Simulation summary

PET-OMat-S (machine-learned potential) predicts that ScZr2MgN (P4/mmm) (+2.4% biaxial strain in the (001) plane, other dimensions held) (remark: without LO-TO splitting) has a top optical phonon of 492 cm⁻¹.
HSE06 gives AgLa2 (P4/mmm) (remark: without LO-TO splitting) a top optical phonon of 97 cm⁻¹.
PBEsol predicts that Rh3Ir (Pm-3m) (+1.5% uniaxial strain along [001]) (remark: without LO-TO splitting) has a top optical phonon of 231 cm⁻¹.
PET-OMat-S (machine-learned potential) gives LaYSb2B2N2 (P4mm) (remark: without LO-TO splitting) a top optical phonon of 1512 cm⁻¹.
PBEsol gives NbMo2C (Cmcm) (on the lattice of NbV2C) (remark: without LO-TO splitting) a top optical phonon of 631 cm⁻¹.
LDA gives CsIrS2 (P-3m1) (remark: without LO-TO splitting) a top optical phonon of 357 cm⁻¹.
N12 predicts that MgOY₃ (Pm3̄m) (remark: without LO-TO splitting) has a top optical phonon of 375 cm⁻¹.
r2SCAN predicts that In₂MgO₄ (R3m) (remark: without LO-TO splitting) has a top optical phonon of 653 cm⁻¹.
PET-OMat-S (machine-learned potential) gives Ge5SSe2Te2 (R3m) (+1% biaxial strain in the (0001) plane) (remark: without LO-TO splitting) a top optical phonon of 230 cm⁻¹.
vdW-DF-C09 gives zinc-blende GaSb (F4̄3m) (shear strain of +6.75% between the [110] and [001] directions) (remark: without LO-TO splitting) a top optical phonon of 223 cm⁻¹. In experiments on GaSb (F-43m), the highest zone-centre phonon is 226 cm⁻¹ (by Raman scattering, on a bulk sample).
PBEsol predicts that Ge (C2/m) (remark: without LO-TO splitting) has a top optical phonon of 301 cm⁻¹. In experiments on Ge (Fd-3m), the highest zone-centre phonon is 300 cm⁻¹ (at room temperature, by Raman spectroscopy, on intrinsic Ge).
PET-OMAD-S (machine-learned potential) predicts that PtTi₃ (Pm3̄n) (+2% (111) biaxial strain) (remark: without LO-TO splitting) has a top optical phonon of 305 cm⁻¹.
rev-vdW-DF2 gives GeS2 (P42/nmc) (remark: without LO-TO splitting) a top optical phonon of 442 cm⁻¹.
HSE06 gives ordered In₀.₆Al₀.₄P₀.₄As₀.₆ (Imm2) (shear strain of +4.5% between the [100] and [001] directions) (remark: without LO-TO splitting) a top optical phonon of 407 cm⁻¹.
PBEsol predicts that Ir₂O₆Sr (P3̄1m) (shear strain of +3.6% between the [112̄0] and [11̄00] directions) (remark: doubtful: the cells may be in different spin or electronic states, so their differences needn't come from the stated change; without LO-TO splitting) has a top optical phonon of 644 cm⁻¹.
HSE06 predicts that Ni₂Sc₂Si (Immm) (ε_biax = -2.25% in the (001) plane, all other strains zero) (remark: without LO-TO splitting) has a top optical phonon of 415 cm⁻¹.